First-principles data

We ran PET-OMAD-S (machine-learned potential) on 4H-germanium and found that its lowest optical-branch frequency at the BZ center (negative for an imaginary mode) is 47.99 cm-1. When VTaO4 (Cmc21) is calculated with PET-OMat-S (machine-learned potential) (remark: without LO-TO splitting), the highest optical phonon frequency at Γ is 959 cm-1. When Pt₂Sn₂S₇Se (P3m1) is calculated with DFT (LDA), the theoretical lowest direct bandgap is 1.119 eV. When Pb3Mg2S3Se2 (R3m) is calculated with DFT-PBE, the theoretical density is 6.285 g/cc, the mean nearest-neighbour (NN) spacing is 2.853 Å, the lattice parameter along the a axis is 4.068 Å, the unit-cell parameter c is 51.11 Å and the average Mg-site bond length (6 nearest neighbors) is 2.752 Å. When silver bismuth oxide (AgBiO₂) (P4mm) is calculated with DFT-PBEsol, the lattice parameter along the a axis is 4.037 Å, the unit-cell parameter c is 3.664 Å, the theoretical density is 9.703 g/cc, the mean nearest-neighbour (NN) spacing is 2.272 Å and the shortest interatomic distance involving Bi is 2.261 Å. When gallium aluminum arsenide (Ga₂AlAs₃) (P3m1) (+1.6% biaxial strain in the (0001) plane) is calculated with DFT-HSE06, the theoretical VBM–CBM gap is 1.3 eV. We ran SevenNet-0 (machine-learned potential) on CsRbPdIBr5 (Imm2) and found that its lowest optical-branch frequency at the BZ center (negative for an imaginary mode) is 16.97 cm-1. We ran SevenNet-l3i5 (machine-learned potential) on indium gallium aluminum nitride (InGaAl₄N₆) (Cm) and found that its formation energy per atom is -1.0 eV atom⁻¹. When unstrained Li2WO4 (C2/c) is measured, the volume is 10.36 Å³/atom (diffraction). When Li2WO4 (Fd-3m) (+2.4% biaxial strain in the (001) plane) is calculated with optB88-vdW, the average volume per atom is 11 Å³/atom. When Au₃Cd intermetallic (Pm3̄m) (at 6 GPa) is calculated with vdW-DF-C09, the lowest optical-branch frequency at the BZ center (negative for an imaginary mode) is 95.25 cm-1. Experiment gives HgPt (P4/mmm) a = 2.971, c = 3.825 Å (diffraction). We ran DFT-PBEsol on L10 HgPt and found that its theoretical density is 19.03 g/cc, its mean nearest-neighbour (NN) spacing is 2.869 Å, its lattice parameter along the a axis is 2.975 Å, its unit-cell parameter c is 3.901 Å and its average Pt-site bond length (12 nearest neighbors) is 2.904 Å. When MgSn5O6 (Cm) (+2.4% uniaxial strain along [010]) is calculated with DFT-PBE, the longest Sn–neighbour distance in the first coordination sphere is 2.298 Å and the mean lateral strain ε_lat is -0.295 %. We ran DFT-r2SCAN on GaInPAs (R3m) (+3.6% biaxial strain in the (0001) plane) and found that its total energy per atom referenced to zero strain is 27.28 meV per atom and its mean biaxial stress (tension positive) is 4.718 GPa. We ran TPSS on ordered Ga₀.₅Al₁.₅O₃ (R3) (remark: doubtful: it includes the strain energy of another functional's geometry) and found that its formation energy per atom is -2.8 eV atom⁻¹. When Si₂CGe (P4̄m2) (-2% biaxial strain in the (001) plane) is calculated with GFN1-xTB (tight binding) (remark: without LO-TO splitting), the highest optical phonon frequency at Γ is 514 cm-1. We ran DFT-PBEsol on tantalum tungsten molybdenum phosphide (TaWMo₂P₄) (Amm2) and found that its formation energy per atom is -0.8 eV atom⁻¹. When lead strontium tin oxide (PbSrSn₂O₆) (P4/mmm) is calculated with DFT-PBE, the theoretical density is 7.463 g/cc, the mean nearest-neighbour (NN) spacing is 2.227 Å, the lattice parameter along the a axis is 4.119 Å, the unit-cell parameter c is 8.239 Å and the average Pb-site bond length (12 nearest neighbors) is 2.931 Å. We ran mBJ on scandium indium aluminum oxide (Sc₂InAlO₆) (R3) (+2% biaxial strain in the (0001) plane, other dimensions held) (remark: doubtful) and found that its average electron effective mass is 3.05 m_e. We ran DFT-PBE on ZrPbO₂Se (P4mm) (+1% biaxial strain in the (100) plane) and found that its hole effective mass (harmonic mean over directions) is 0.646 m_e, its total energy per atom referenced to zero strain is 1.647 meV per atom and its mean biaxial stress (tension positive) is 1.361 GPa. When CdCu₂SiSe₄ (I4̄) (+1.2% biaxial strain in the (001) plane) is calculated with DFT-PBEsol, the average volume per atom is 22 Å³/atom. We ran DFT-PBEsol on Sn2Ge2SSe3 (R-3m) (+0.8% biaxial strain in the (0001) plane) and found that its lattice parameter along the a axis is 4.046 Å, its unit-cell parameter c is 39.39 Å, its theoretical density is 5.812 g/cc, its mean nearest-neighbour (NN) spacing is 2.831 Å, its shortest center-to-vertex distance in the Se coordination polyhedron is 2.806 Å and its longest Se–neighbour distance in the first coordination sphere is 2.950 Å. We ran DFT-PBEsol on CoNiCu (I4mm) and found that its average volume per atom is 11 Å³/atom. When SnS (P63mc) is calculated with rev-vdW-DF2, the lowest optical-branch frequency at the BZ center (negative for an imaginary mode) is 43.61 cm-1. When LiBPbO₄ (I4̄) is calculated with DFT (LDA), the theoretical lowest direct bandgap is 1.728 eV.